Within PET-OMat-S (machine-learned potential), ordered Ga0.6Al0.4N (Imm2, #44) is found to have a direction-averaged lattice contribution to the thermal conductivity at 300 K of 80.12 W m-1 K-1 and a direction-averaged lattice contribution to the thermal conductivity at 300 K with every element isotopically pure of 85.90 W m-1 K-1. Experimentally, Ga0.6Al0.4N (alloy, P63mc) has a thermal conductivity of 25 W/(m K) (300 K, 0.7 um thick HVPE film on sapphire, 3-omega).

Zn6Te5O (P31m, #157) was studied in PET-MAD-S 1.6 (machine-learned potential), where its direction-averaged lattice contribution to the thermal conductivity at 300 K equals 6.343 W m-1 K-1, its in-plane (⊥ c) lattice thermal conductivity at 300 K equals 6.178 W m-1 K-1, its lattice thermal conductivity parallel to c (300 K) equals 6.671 W m-1 K-1 and its direction-averaged lattice contribution to the thermal conductivity at 300 K with every element isotopically pure equals 6.504 W m-1 K-1.

1T-zirconium disulphide was studied in PET-OMat-S+D3(BJ) (machine-learned potential), where its direction-averaged lattice contribution to the thermal conductivity at 300 K equals 10.89 W m-1 K-1, its in-plane (⊥ c) lattice thermal conductivity at 300 K equals 14.54 W m-1 K-1, its lattice thermal conductivity parallel to c (300 K) equals 3.582 W m-1 K-1 and its direction-averaged lattice contribution to the thermal conductivity at 300 K with every element isotopically pure equals 11.08 W m-1 K-1. Experimentally, it has a thermal conductivity of 2.22 W/(m K).

Within PET-MAD-S 1.6 (machine-learned potential), Li3TaO4 (C2/m) (-3% biaxial strain in the (001) plane) is found to have a direction-averaged lattice contribution to the thermal conductivity at 300 K of 10.51 W m-1 K-1 and a direction-averaged lattice contribution to the thermal conductivity at 300 K with every element isotopically pure of 10.57 W m-1 K-1.

Within PET-MAD-S 1.6 (machine-learned potential), ScGaO3 (R-3, #148) is found to have a direction-averaged lattice contribution to the thermal conductivity at 300 K of 10.18 W m-1 K-1, an in-plane (⊥ c) lattice thermal conductivity at 300 K of 9.734 W m-1 K-1, a lattice thermal conductivity parallel to c (300 K) of 11.05 W m-1 K-1 and a direction-averaged lattice contribution to the thermal conductivity at 300 K with every element isotopically pure of 10.21 W m-1 K-1.

Within PET-MAD-S 1.6+D3(BJ) (machine-learned potential), Al3NAs2 (I-4m2, #119) ((001) plane strained biaxially by +3%) is found to have a direction-averaged lattice contribution to the thermal conductivity at 300 K of 16.63 W m-1 K-1, an in-plane (⊥ c) lattice thermal conductivity at 300 K of 18.58 W m-1 K-1 and a direction-averaged lattice contribution to the thermal conductivity at 300 K with every element isotopically pure of 16.63 W m-1 K-1.

Sc2InAlN4 (P3m1, #156) (at a pressure of 4 GPa) was studied in PET-OMAD-S (machine-learned potential) (remark: doubtful: the cell's symmetry or starting geometry may have kept it from a lower structure), where its direction-averaged lattice contribution to the thermal conductivity at 300 K equals 34.29 W m-1 K-1, its in-plane (⊥ c) lattice thermal conductivity at 300 K equals 41.92 W m-1 K-1, its lattice thermal conductivity parallel to c (300 K) equals 19.01 W m-1 K-1 and its direction-averaged lattice contribution to the thermal conductivity at 300 K with every element isotopically pure equals 34.35 W m-1 K-1.

Within PET-MAD-S 1.6 (machine-learned potential), InAlPSb (Pmm2, #25) (at a pressure of 0.5 GPa) is found to have a direction-averaged lattice contribution to the thermal conductivity at 300 K of 19.37 W m-1 K-1 and a direction-averaged lattice contribution to the thermal conductivity at 300 K with every element isotopically pure of 19.55 W m-1 K-1.

3R-YCuO2 was studied in r2SCAN meta-GGA, where its direction-averaged lattice contribution to the thermal conductivity at 300 K equals 22.12 W m-1 K-1, its in-plane (⊥ c) lattice thermal conductivity at 300 K equals 19.95 W m-1 K-1, its lattice thermal conductivity parallel to c (300 K) equals 26.44 W m-1 K-1 and its direction-averaged lattice contribution to the thermal conductivity at 300 K with every element isotopically pure equals 22.50 W m-1 K-1.

Within DFT (PBEsol), rhombohedral germanium(II) telluride (at a pressure of 1 GPa) (remark: doubtful) is found to have a direction-averaged lattice contribution to the thermal conductivity at 300 K of 4.869 W m-1 K-1, an in-plane (⊥ c) lattice thermal conductivity at 300 K of 5.101 W m-1 K-1 and a direction-averaged lattice contribution to the thermal conductivity at 300 K with every element isotopically pure of 4.980 W m-1 K-1. When GeTe (R3m) at ambient pressure is measured, the thermal conductivity is 7 W/(m K) (300 K) and the thermal conductivity is 5.9 W/(m K).

Within r2SCAN meta-GGA, BaTiO3 (P21/m) (remark: doubtful) is found to have a direction-averaged lattice contribution to the thermal conductivity at 300 K of 1.988 W m-1 K-1 and a direction-averaged lattice contribution to the thermal conductivity at 300 K with every element isotopically pure of 1.992 W m-1 K-1. In experiments on BaTiO3 (P4mm), the thermal conductivity is 3 W/(m K) (ceramic).

monoclinic aluminum orthoniobate (C2/m, #12) was studied in PET-MAD-S 1.6 (machine-learned potential), where its direction-averaged lattice contribution to the thermal conductivity at 300 K equals 14.07 W m-1 K-1 and its direction-averaged lattice contribution to the thermal conductivity at 300 K with every element isotopically pure equals 14.08 W m-1 K-1. As measured, it has a thermal conductivity of 2 W/(m K) (polycrystal, 90.6% dense, 298 K, laser flash with DSC heat capacity).

B3As2Sb (I-4m2, #119) (under +4.5% shear between [001] and [110]) was studied in PET-OMAD-S (machine-learned potential), where its direction-averaged lattice contribution to the thermal conductivity at 300 K equals 202.2 W m-1 K-1, its in-plane (⊥ c) lattice thermal conductivity at 300 K equals 239.8 W m-1 K-1 and its direction-averaged lattice contribution to the thermal conductivity at 300 K with every element isotopically pure equals 225.4 W m-1 K-1.

Within PET-OMat-S (machine-learned potential), InGa2PSb2 (I-4m2, #119) is found to have a direction-averaged lattice contribution to the thermal conductivity at 300 K of 7.218 W m-1 K-1, an in-plane (⊥ c) lattice thermal conductivity at 300 K of 8.123 W m-1 K-1, a lattice thermal conductivity parallel to c (300 K) of 5.409 W m-1 K-1 and a direction-averaged lattice contribution to the thermal conductivity at 300 K with every element isotopically pure of 7.275 W m-1 K-1.

ordered Ga0.5Al0.5P (P-4m2, #115) (at a pressure of 4.5 GPa) was studied in PET-MAD-S 1.6 (machine-learned potential), where its direction-averaged lattice contribution to the thermal conductivity at 300 K equals 58.52 W m-1 K-1, its in-plane (⊥ c) lattice thermal conductivity at 300 K equals 62.82 W m-1 K-1, its lattice thermal conductivity parallel to c (300 K) equals 49.91 W m-1 K-1 and its direction-averaged lattice contribution to the thermal conductivity at 300 K with every element isotopically pure equals 60.21 W m-1 K-1.

K2NaLiSe2 (P-4m2, #115) was studied in PET-MAD-S 1.6 (machine-learned potential), where its direction-averaged lattice contribution to the thermal conductivity at 300 K equals 1.347 W m-1 K-1, its in-plane (⊥ c) lattice thermal conductivity at 300 K equals 1.486 W m-1 K-1, its lattice thermal conductivity parallel to c (300 K) equals 1.068 W m-1 K-1 and its direction-averaged lattice contribution to the thermal conductivity at 300 K with every element isotopically pure equals 1.357 W m-1 K-1.